DFT results

[DFT-HSE06] Ba2TiPdO6 [Fm-3m]: theoretical smallest direct gap = 1.988 eV
[DFT-PBEsol] ScAl4N5 [I-4m2]: theoretical energy gap = 2.51 eV; vs experimental value: Al0.8Sc0.2N (alloy, P63mc): band gap 5.0 eV (film, absorption edge from spectroscopic ellipsometry)
[DFT-r2SCAN] In2MnCuF6 [Fm-3m] (remark: doubtful): net magnetization = 0.40 μB/atom
[evGW0@r2SCAN] rhombohedral AlAs4In4Sb [#160], +2.25% shear strain between [1-100] and [11-20] (remark: doubtful: the result may have an error that comes from the set-up or the analysis): theoretical energy gap = 0.57 eV
[DFT-PBEsol] TaSi3Ge4 [Pm]: lowest q = 0 optical phonon frequency ν_opt (minus sign if imaginary) = -33.58 cm^-1
[PET-OMat-S (machine-learned potential)] rhombohedral La2FeSn intermetallic [#160] (remark: not the ground state; without LO-TO splitting): top zone-centre optical mode = 197 cm^-1
[DFT-PBEsol] cubic PdIn intermetallic [#221], +0.75% uniaxial strain along [111]: density of electronic states g(E) within roughly 0.2 eV on either side of the Fermi level = 0.349 states/eV per atom, average v_F = 9.965 10⁵ m/s, strain-induced change in total energy = 0.340 meV/atom, tension-positive uniaxial stress = 1.010 GPa
[HISS] tetragonal barium palladium germanide (BaPdGe3) [#107], -3% uniaxial strain along [110]: average volume per atom = 21.2 Å3/atom
[SCAN+rVV10] rhombohedral hafnium zirconium titanium telluride (HfZrTiTe6) [#146]: enthalpy of formation = -0.85 eV per atom
[SG4] rhombohedral Hf2WAl3 intermetallic [#166], +1.5% uniaxial strain along [0001]: theoretical energy gap = 0.00 eV
[PBEsol+SOC] hexagonal rubidium yttrium silver sulfide (RbY2AgS4) [#187]: lowest q = 0 optical phonon frequency ν_opt (minus sign if imaginary) = -32.84 cm^-1
[PET-OMat-S (machine-learned potential)] orthorhombic YScPdZn intermetallic [#38]: average volume per atom = 21.2 Å3/atom
[r2SCAN+rVV10] tetragonal barium iron rhodium phosphide (BaFeRhP2) [#119], -0.5% uniaxial strain along [001]: density of electronic states g(E) within roughly 0.2 eV on either side of the Fermi level = 0.369 states/eV per atom, strain-induced change in total energy = 0.152 meV/atom, tension-positive uniaxial stress = -0.555 GPa
[r2SCAN+D3(BJ)] trigonal Al3Ga3S3Se2Te [#157], +2% biaxial strain in the (0001) plane: strain-induced change in total energy = 7.253 meV/atom, average in-plane stress (tensile positive) = 2.330 GPa
[DFT-HSE06] rhombohedral strontium magnesium bromide (SrMgBr2) [#166]: theoretical smallest direct gap = 1.614 eV, hole eff. mass (directional harmonic avg.) = 0.500 m_e, C11 = 15.09 GPa, C12 = 3.16 GPa, C13 = 0.49 GPa, C33 = 2.55 GPa
[r2SCAN+D3(BJ)] chalcopyrite GaInP2: average volume per atom = 22.5 Å3/atom
[DFT-HSE06] monoclinic In4N3Sb [#6]: lowest q = 0 optical phonon frequency ν_opt (minus sign if imaginary) = 38.90 cm^-1
[PBEsol+D3(BJ)] orthorhombic BaCaSnBi intermetallic [#47] (remark: doubtful: it includes the strain energy of another functional's geometry): enthalpy of formation = -0.72 eV per atom
[r2SCAN-L] trigonal rubidium tellurite (Rb2TeO3) [#150], +1.5% biaxial strain in the (0001) plane: average volume per atom = 23.2 Å3/atom; vs experimental value: unstrained Rb2TeO3 (C2/m): volume 22.73 Å³/atom (diffraction)
[DFT-r2SCAN] tetragonal Ir2ZnGa intermetallic [#123]: phonon-limited basal-plane resistivity at room temperature = 2.971 uOhm cm, ρ_ph(300 K) along c = 3.207 uOhm cm, electron-phonon mass enhancement parameter λ = 0.124, electronic MFP λ_e (T = 300 K) = 37.76 nm
[DFT-PBEsol] triclinic Zr8TaW intermetallic [#2]: average volume per atom = 20.9 Å3/atom
[DFT-PBEsol] CrIr5 [Cmmm]: average volume per atom = 13.6 Å3/atom
[DFT-PBEsol] In4NSb3 [R3m]: density of electronic states g(E) within roughly 0.2 eV on either side of the Fermi level = 0.196 states/eV per atom
[HSE06+BSE] trigonal F2HNa3 [#164]: binding energy E_bind of the lowest momentum-direct exciton = 1.911 eV, lowest dipole-allowed exciton energy = 4.727 eV, n(589 nm) with excitonic effects = 1.640